Ti2CuAl [Pmmm], +3% biaxial strain in the (001) plane by DFT-PBEsol -> atomic volume 15.3 A^3/atom
SrAg2Sn2 [P4/nmm] by DFT (LDA) -> atomic volume 23.8 A^3/atom; vs experiment: SrAg2Sn2 (I4/mmm): volume = 25.58 Å³/atom (diffraction)
C10H12Br2CuN4O2 [P-1, no. 2] by BEEF-vdW (remark: doubtful: it relaxed to a cell whose proportions differ from the given one's by over 8%) -> atomic volume 12.1 A^3/atom; vs experiment: volume = 10.84 Å³/atom (123 K, diffraction)
MnPd3Ni4 [I4/mmm, no. 139] by HISS (remark: doubtful) -> atomic volume 13.8 A^3/atom
BaSrAu3 [Amm2], at 6 GPa by MACE-MPA-0 (machine-learned potential) -> atomic volume 26.5 A^3/atom
FeAgO4 [I-4], -0.8% biaxial strain in the (100) plane by MACE-MPA-0 (machine-learned potential) -> atomic volume 15.8 A^3/atom
MoCr2Ge [Ama2, no. 40] by DFT (r2SCAN) -> atomic volume 12.9 A^3/atom
C4H2N2S4 [P21/c], at 4.5 GPa by rVV10 -> atomic volume 12.1 A^3/atom
Ag4Fe2Sn2Se7S [Pm, no. 6], at a pressure of 4 GPa by DFT (r2SCAN) -> atomic volume 24.1 A^3/atom
LaHfNbO6 [P312, no. 149] by hybrid DFT (HSE06) -> atomic volume 14.2 A^3/atom
MgGeAs2 [P-4m2, no. 115] by PET-OMat-S (machine-learned potential) -> atomic volume 25.6 A^3/atom
CN [Pnnm, no. 58] by PET-OMAD-S+D3(BJ) (machine-learned potential) -> atomic volume 6.1 A^3/atom
ZrW2 [Fd-3m, no. 227] by SCAN -> atomic volume 18.2 A^3/atom; vs experiment: volume = 18.36 Å³/atom (diffraction)
Ti2TaC [P63/mmc, no. 194], at a pressure of 5 GPa by r2SCAN+SOC -> atomic volume 13.9 A^3/atom
Mn2Ir [C2/m, no. 12], at a pressure of 6 GPa by MACE-MPA-0 (machine-learned potential) -> atomic volume 11.9 A^3/atom
Ga3Al2N4Sb [Cm, no. 8] by DFT (r2SCAN) -> atomic volume 13.4 A^3/atom